DFT results

ScBiO4 (Cmmm)
functional: r²SCAN
average volume per atom: 12.9 A^3/atom

Hg4ZnS4Se (R3m)
functional: GGA-PBEsol
average volume per atom: 24.9 A^3/atom

CoVO4 (Cmmm), biaxially strained by -2% in the (100) plane
functional: r²SCAN
average volume per atom: 8.8 A^3/atom

MgIn2GaSn2 (Ibam)
functional: r²SCAN
average volume per atom: 25.3 A^3/atom

Ni12InSi3 (P4/mmm)
functional: GGA-PBEsol
average volume per atom: 10.9 A^3/atom

Y3P2Bi (P-3m1), at 4 GPa
functional: SevenNet-0 (machine-learned potential)
average volume per atom: 24.0 A^3/atom

ZrTiFe2Ir2Si2 (P-4m2)
functional: PET-OMat-S (machine-learned potential)
average volume per atom: 13.8 A^3/atom

NaLiBa2Nb4O12 (I4/mmm)
functional: r²SCAN
average volume per atom: 13.0 A^3/atom

Cd3SnS3Te (Amm2)
functional: GGA-PBEsol
average volume per atom: 22.5 A^3/atom

Al5NP2As2 (R3m)
functional: GFN1-xTB (tight binding)
average volume per atom: 19.7 A^3/atom

RbErS2 (P63/mmc)
functional: PET-OMat-S (machine-learned potential)
average volume per atom: 27.1 A^3/atom
experiment: RbErS2 (R-3m): volume 26.67 Å³/atom (293 K, diffraction)

YCuO3 (Pm-3m)
functional: WC
average volume per atom: 10.5 A^3/atom

K2CrSe2 (Ibam)
functional: HSE
remark: not the ground state; doubtful: it relaxed to a cell whose proportions differ from the given one's by over 8%
average volume per atom: 31.5 A^3/atom

Co4Al3Si (P4/mmm), at a pressure of 10 GPa
functional: optPBE-vdW
average volume per atom: 10.9 A^3/atom

BaMg2Si2O7 (C2/c), biaxially strained by +3% in the (001) plane
functional: rigid-ion Morse (force field)
average volume per atom: 13.8 A^3/atom
experiment: unstrained BaMg2Si2O7 (C2/c): volume 13.19 Å³/atom (diffraction)

BaPdMnGa (R3m)
functional: optPBE-vdW
average volume per atom: 24.8 A^3/atom

CsRbBrI (P4/mmm)
functional: r²SCAN+D4
average volume per atom: 50.4 A^3/atom

CaTiPb2O6 (P4mm), biaxially strained by -0.75% in the (001) plane
functional: r²SCAN
average volume per atom: 14.2 A^3/atom

Ta2MoSi5C8 (R3m)
functional: r²SCAN
average volume per atom: 11.6 A^3/atom

AgScInAl (Pmmm)
functional: GGA-PBEsol
average volume per atom: 18.8 A^3/atom

Al5P2As3 (I-4m2), at a pressure of 1 GPa
functional: HSE
average volume per atom: 21.6 A^3/atom

Co2Pt7 (P-31m)
functional: HISS
remark: doubtful
average volume per atom: 14.7 A^3/atom

InGa3Sb3As (R3m)
functional: PET-OMat-S (machine-learned potential)
average volume per atom: 29.9 A^3/atom

Zr3Pt (Cmcm)
functional: PET-OMat-S (machine-learned potential)
average volume per atom: 21.4 A^3/atom